Compound & Symmetry & Theory & Volume per atom [Å3/atom] & measured \\
\hline
Bi2Sr2O2Te3 & C2/m & DFT-PBE & 29.2 & - \\
alpha-Na3SbS4 & - & hybrid DFT (HSE06) & 23.7 & volume = 23.39 Å³/atom (diffraction) \\
Ga2InLa2 & Immm & DFT (r2SCAN) & 26.3 & - \\
Mn4Rb3F12 & P4/mmm & r2SCAN+U & 15.1 & - \\
YBO3 & Pnma & DFT (r2SCAN) & 12.0 & YBO3 (Cmcm): volume = 10.89 Å³/atom (diffraction) \\
ordered GdMg0.5Zn0.5 & Fm-3m & DFT-PBE & 25.6 & - \\
MnNaCsF5 & Amm2 & r2SCAN+U & 18.6 & - \\
SnCo2Sc3 & P-4m2 & DFT (r2SCAN) & 19.2 & - \\
MnZnGe & Pnma & DFT (r2SCAN) & 16.0 & - \\
CaLi3SiN3 & C2/m & DFT (r2SCAN) & 10.2 & - \\
GaY2Ge2 & P4/mbm & DFT (r2SCAN) & 21.7 & - \\
BaAs2 & C2/c & r2SCAN+rVV10 & 31.1 & BaAs2 (Pc): volume = 28.99 Å³/atom (diffraction) \\
V2N & Pnnm & DFT-PBEsol & 10.1 & - \\
cubic double perovskite WZnBa2O6 & - & DFT-PBEsol & 13.2 & volume = 13.37 Å³/atom (diffraction) \\
CdZnTe2 & P-4m2 & DFT (r2SCAN) & 31.8 & - \\
InNi2Zr2 & P42/mnm & DFT (r2SCAN) & 17.1 & - \\
TiFeLaSrO6 & F-43m & r2SCAN+U & 12.1 & - \\
Ir2NbB2 & Cc & DFT-PBE & 11.7 & - \\
Ta2TcB2 & P4/mbm & DFT (r2SCAN) & 11.8 & - \\
CrMn3Cd2O8 & R-3 & DFT (r2SCAN) & 11.7 & - \\
Fe4H & I-42m & DFT (r2SCAN) & 9.8 & - \\
Pt2Ir2CeB4 & P-4 & DFT (r2SCAN) & 13.4 & - \\
NaHSe & Cc & DFT (r2SCAN) & 24.9 & - \\
Be8O2N3F3 & P-3m1 & r2SCAN+rVV10 & 7.3 & - \\
CrKBr2F2 & C2/c & r2SCAN+U & 24.5 & - \\
Re3Te2S2Cl & P-1 & DFT-PBE & 26.8 & - \\
AgSbI4 & Imma & r2SCAN+rVV10 & 37.0 & - \\
KAu2P3 & C2/c & r2SCAN+rVV10 & 21.5 & - \\
Nb5Ti2C & C2/m & r2SCAN+rVV10 & 16.0 & - \\
CaAuGa3 & I4mm & DFT (r2SCAN) & 19.8 & - \\
MnFe3B & Cmcm & DFT (r2SCAN) & 10.4 & - \\
MgNi4P2 & P42/mnm & DFT (r2SCAN) & 12.0 & - \\